Simulation summary

- Pb2Ga2S5 in No. 33: HSE06 hybrid DFT computed lowest direct bandgap 2.71 eV
- AgAsS in No. 62: r2SCAN meta-GGA computed lowest direct bandgap 0.21 eV
- SrBiFeTiO6 in No. 146: r2SCAN+U computed lowest direct bandgap 2.76 eV
- CaLaMgTaO6 in No. 7: HSE06 hybrid DFT computed lowest direct bandgap 5.91 eV
- silver gallate in No. 33: HSE06 hybrid DFT computed lowest direct bandgap 1.90 eV, density ρ 6.30 g cm⁻³, formation energy ΔEcp relative to the most competing phases 43 meV/atom; vs lab value: band gap = 2.1 eV (β)
- CuIn3P2Te2 in No. 115: HSE06 hybrid DFT computed lowest direct bandgap 0.79 eV, density ρ 5.38 g cm⁻³, formation energy ΔEcp relative to the most competing phases 14 meV/atom
- Lu6UO12 in R-3: HSE06 hybrid DFT computed lowest direct bandgap 3.88 eV, computed band gap in the presence of spin-orbit coupling 3.68 eV, density ρ 9.63 g cm⁻³, formation energy ΔEcp relative to the most competing phases -30 meV/atom
- indium tellurate in No. 150: HSE06 hybrid DFT computed lowest direct bandgap 3.17 eV, computed band gap in the presence of spin-orbit coupling 3.17 eV, density ρ 6.79 g cm⁻³, formation energy ΔEcp relative to the most competing phases -107 meV/atom
- V2WO8 in No. 8: HSE06 hybrid DFT computed lowest direct bandgap 3.01 eV
- yttrium sesquisulfide in No. 167: HSE06 hybrid DFT computed lowest direct bandgap 3.70 eV; vs lab value: Y2S3 (monoclinic, P21/m): band gap = 2.58 eV
- rutile-type ZrO2 in P42/mnm: HSE06 hybrid DFT computed lowest direct bandgap 5.28 eV, density ρ 5.35 g cm⁻³, formation energy ΔEcp relative to the most competing phases 51 meV/atom; vs lab value: ZrO2 (monoclinic, P21/c): smallest direct gap = 5.3 eV (electron energy loss spectroscopy); ZrO2 (α, monoclinic, P21/c): density = 5.68 g/cm³ (293 K)
- orthorhombic inverse perovskite Ca3SiO in No. 62: HSE06 hybrid DFT computed lowest direct bandgap 0.61 eV; vs lab value: band gap = 0.87 eV (powder, diffuse reflectance)